{"compound": "In4AlP3Sb2", "space_group": "R3m", "method": "PET-OMat-S (machine-learned potential)", "softest optical mode frequency at q = 0 (negative if unstable) [cm⁻¹]": 26.95}
{"compound": "TiVCl6", "space_group": "P-31m", "method": "vdW-DF-cx", "magnetic moment per atom [μ_B/atom]": 0.24}
{"compound": "SrAl2Si2", "space_group": "P-3m1", "method": "CHGNet 0.3.0 (machine-learned potential)", "softest optical mode frequency at q = 0 (negative if unstable) [cm⁻¹]": 77.39}
{"compound": "Fe6CoNi", "space_group": "Amm2", "system": "-0.5% biaxial strain in the (001) plane", "method": "DFT (PBEsol)", "calculated energy gap [eV]": 0.00}
{"compound": "Ti2CN", "space_group": "Pmmn", "system": "uniaxial [010] strain of +1.6%, laterally clamped", "method": "r2SCAN meta-GGA", "DOS within ~0.2 eV of E_F [states/eV per atom]": 0.287, "E(ε) − E(0) [meV per atom]": 4.118, "uniaxial stress (tension positive) [GPa]": 8.557}
{"compound": "Ag3Al4", "space_group": "I4/mmm", "method": "r2SCAN meta-GGA", "remark": "doubtful", "DOS within ~0.2 eV of E_F [states/eV per atom]": 0.274}
{"compound": "CeNiPdAl3", "space_group": "P63/mmc", "method": "PET-OMat-S (machine-learned potential)", "bulk modulus K [GPa]": 107}
{"compound": "CdMnS2", "space_group": "Cm", "system": "[100] axis strained uniaxially by -1.2%", "method": "DFT (PBE)", "remark": "doubtful", "directional harmonic mean hole mass ⟨1/m_h*⟩⁻¹ [m_0]": 0.668}
{"compound": "CrB-type calcium monosilicide", "space_group": "Cmcm", "method": "DFT (PBEsol)", "a [angstrom]": 4.477, "length of lattice vector b [angstrom]": 10.66, "unit-cell parameter c [angstrom]": 3.867, "ρ_calc [g/cm³]": 2.453, "average nearest-neighbor distance [angstrom]": 2.741, "lab value": "a = 4.59, b = 10.795, c = 3.91 Å (diffraction, on the paper's own axes), density = 2.39 g/cm³ (orthorhombic, 298 K)"}
{"compound": "TaNbO5", "space_group": "P2/m", "method": "DFT (PBEsol)", "directional harmonic mean hole mass ⟨1/m_h*⟩⁻¹ [m_0]": 1.736}
{"compound": "NaV2S4", "space_group": "P2/m", "method": "DFT (PBEsol)", "magnetic moment per atom [μ_B/atom]": 0.00}
{"compound": "ZrTiVSi3", "space_group": "Amm2", "method": "PET-OMat-S (machine-learned potential)", "shear modulus (VRH average) [GPa]": 66.20, "E_Hill [GPa]": 169.8, "ν (Hill average)": 0.283, "polycrystalline longitudinal elastic wave velocity v_l [km s⁻¹]": 6.703, "speed of sound (shear waves, polycrystal) [km s⁻¹]": 3.689, "θ_D from the mean sound velocity [K]": 489.9}
{"compound": "Ca2V2O5", "space_group": "Pbam", "system": "[100] axis strained uniaxially by -1.2%", "method": "DFT (PBE)", "remark": "not the ground state", "magnetic moment per atom [μ_B/atom]": 0.39}
{"compound": "MoAg", "space_group": "Cmmm", "system": "biaxial ε_∥ = +1%, (100) plane", "method": "DFT (PBE)", "remark": "doubtful", "a [angstrom]": 3.409, "length of lattice vector b [angstrom]": 4.079, "unit-cell parameter c [angstrom]": 4.746, "maximum distance from Ag to its first-shell neighbors [angstrom]": 3.129}
{"compound": "KMgScN2", "space_group": "P-4m2", "method": "DFT (PBEsol)", "softest optical mode frequency at q = 0 (negative if unstable) [cm⁻¹]": 52.46, "mean electronic dielectric constant ε_∞": 4.705, "static refractive index n(0) averaged over directions": 2.169, "linear birefringence (e-ray index minus o-ray index)": -0.419}
{"compound": "NiAs2", "space_group": "C2/c", "method": "PET-OMat-S (machine-learned potential)", "average volume per atom [Å3/atom]": 18.0, "lab value": "NiAs2 (Pnnm): volume = 16.29 Å³/atom (diffraction)"}
{"compound": "CdPbBi2", "space_group": "P-4m2", "system": "on the lattice of CdGeBi2", "method": "DFT-LDA", "DOS within ~0.2 eV of E_F [states/eV per atom]": 0.554}
{"compound": "ScAlN2", "space_group": "P3m1", "system": "under 15 GPa pressure", "method": "r2SCAN meta-GGA", "remark": "without LO-TO splitting", "highest phonon wavenumber at q = 0 (without LO–TO splitting) [cm⁻¹]": 745}
{"compound": "β-MgCl2", "space_group": "P-3m1", "system": "+1.5% biaxial strain in the (0001) plane", "method": "GW (G₀W₀@PBE)", "calculated direct gap E_g,dir [eV]": 7.905, "lab value": "unstrained MgCl2 (R-3m): band gap = 9.2 eV"}
{"compound": "Ta3Nb2C5", "space_group": "R-3m", "system": "+1% uniaxial strain along [11-20]", "method": "DFT (PBEsol)", "a [angstrom]": 3.145, "unit-cell parameter c [angstrom]": 38.43, "ρ_calc [g/cm³]": 11.87, "average nearest-neighbor distance [angstrom]": 2.216, "shortest Nb nearest-neighbour distance [angstrom]": 2.219, "maximum distance from Nb to its first-shell neighbors [angstrom]": 2.239}
{"compound": "Cu2AuSn", "space_group": "Fm-3m", "system": "cell parameters taken from Cu2NiSn", "method": "DFT-LDA", "DOS within ~0.2 eV of E_F [states/eV per atom]": 0.204, "average Fermi velocity [10⁵ m/s]": 12.81}
{"compound": "FeCo2Pd", "space_group": "P4mm", "method": "r2SCAN meta-GGA", "magnetic moment per atom [μ_B/atom]": 1.74}
{"compound": "ScGaN2", "space_group": "P3m1", "system": "cell parameters taken from InGaN2", "method": "DFT (PBE)", "remark": "without LO-TO splitting", "highest phonon wavenumber at q = 0 (without LO–TO splitting) [cm⁻¹]": 566}
{"compound": "Ca2TiSnO6", "space_group": "Pmm2", "method": "rigid-ion Morse (force field)", "remark": "doubtful; without LO-TO splitting", "highest phonon wavenumber at q = 0 (without LO–TO splitting) [cm⁻¹]": 836}
{"compound": "SiGe", "space_group": "R-3m", "system": "(0001) plane strained biaxially by +2%, remaining dimensions unchanged", "method": "SevenNet-l3i5 (machine-learned potential)", "remark": "without LO-TO splitting", "highest phonon wavenumber at q = 0 (without LO–TO splitting) [cm⁻¹]": 433, "lab value": "Si0.5Ge0.5 (diamond-type random alloy, Fd-3m): highest zone-centre phonon = 490 cm⁻¹ (film, 300 K, Raman scattering)"}
{"compound": "lithium niobite", "space_group": "P63/mmc", "method": "DFT (PBEsol)", "average volume per atom [Å3/atom]": 9.4, "lab value": "volume = 9.66 Å³/atom (diffraction)"}
{"compound": "FeB-type titanium monosilicide", "space_group": "Pnma", "system": "biaxial ε_∥ = +1.5%, (001) plane", "method": "r2SCAN meta-GGA", "DOS within ~0.2 eV of E_F [states/eV per atom]": 0.280, "E(ε) − E(0) [meV per atom]": 6.181, "average in-plane normal stress (+ tensile, − compressive) [GPa]": 4.687}
{"compound": "MgZn2N2", "space_group": "P-3m1", "method": "DFT-LDA", "calculated energy gap [eV]": 0.22}
{"compound": "Sn3GeO8", "space_group": "I-42m", "method": "DFT (PBEsol)", "calculated direct gap E_g,dir [eV]": 1.055}
{"compound": "Sr2MnB6O12", "space_group": "R-3", "method": "PBE+U", "average volume per atom [Å3/atom]": 11.5}
{"compound": "GaScO3", "space_group": "R3c", "system": "uniaxial [11-20] strain of +1.6%, laterally clamped", "method": "PET-OMAD-S (machine-learned potential)", "E(ε) − E(0) [meV per atom]": 2.628, "uniaxial stress (tension positive) [GPa]": 4.907}
{"compound": "HgZnS2", "space_group": "P3m1", "system": "biaxial ε_∥ = -0.5%, (10-10) plane", "method": "DFT (PBEsol)", "remark": "without LO-TO splitting", "highest phonon wavenumber at q = 0 (without LO–TO splitting) [cm⁻¹]": 328}